ordered AlAs$_{0.5}$Sb$_{0.5}$ [P3m1, No. 156] was studied in PET-OMAD-S (machine-learned potential), where its mean atomic volume equals 26 Å3/atom. Within MACE-MPA-0 (machine-learned potential), Cd2SnO4 [Pbam] is found to have a mean atomic volume of 13 Å3/atom. When it is measured, the volume is 12.51 Å³/atom (diffraction). Within GFN1-xTB (tight binding), ZrTiSeS$_3$ [Amm2, No. 38] (remark: doubtful: it relaxed to a cell whose proportions differ from the given one's by over 8%) is found to have a mean atomic volume of 21 Å3/atom. Within DFT-PBE, PtAl$_2$ [I4/mcm, No. 140] is found to have a mean atomic volume of 16 Å3/atom. Experimentally, PtAl2 (Fm-3m) has a volume of 17.20 Å³/atom (diffraction). Within GFN1-xTB (tight binding), NbSe$_2$ [Cm, No. 8] is found to have a mean atomic volume of 18 Å3/atom. In the lab, NbSe2 (P-6m2) shows a volume of 21.56 Å³/atom (diffraction). Hf$_2$ZrWC$_4$ [C2/m, No. 12] was studied in PET-MAD-S 1.6 (machine-learned potential), where its mean atomic volume equals 12 Å3/atom. Hf$_6$In$_5$ [P6$_3$/mmc, No. 194] was studied in SevenNet-0 (machine-learned potential), where its mean atomic volume equals 23 Å3/atom. Within DFT-PBE, HgTe [P3221] is found to have a mean atomic volume of 33 Å3/atom. In the lab, HgTe (F-43m) shows a volume of 34.01 Å³/atom (diffraction). Within DFT (LDA), Zn$_4$Si$_3$GeN$_8$ [P1, No. 1] is found to have a mean atomic volume of 10 Å3/atom. Within PET-MAD-S 1.6 (machine-learned potential), NbSiC$_2$ [R3m, No. 160] is found to have a mean atomic volume of 12 Å3/atom. Within MACE-MPA-0 (machine-learned potential), Sn3Si8Ge [P31m] is found to have a mean atomic volume of 24 Å3/atom. Within rev-vdW-DF2, WTeSe [Pm] is found to have a mean atomic volume of 23 Å3/atom. Within SevenNet-l3i5 (machine-learned potential), Sn$_2$Ge$_2$S$_5$Se$_3$ [Cm, No. 8] is found to have a mean atomic volume of 24 Å3/atom. Within TPSS, NaCl is found to have a mean atomic volume of 23 Å3/atom. In experiments on NaCl (Fm-3m), the volume is 22.43 Å³/atom (diffraction). Within DFT-PBEsol, ordered Ta$_{1.5}$Nb$_{1.5}$W [Pmmm, No. 47] is found to have a mean atomic volume of 17 Å3/atom. In$_4$AsSb$_2$P [Pm, No. 6] was studied in DFT-PBE, where its mean atomic volume equals 32 Å3/atom.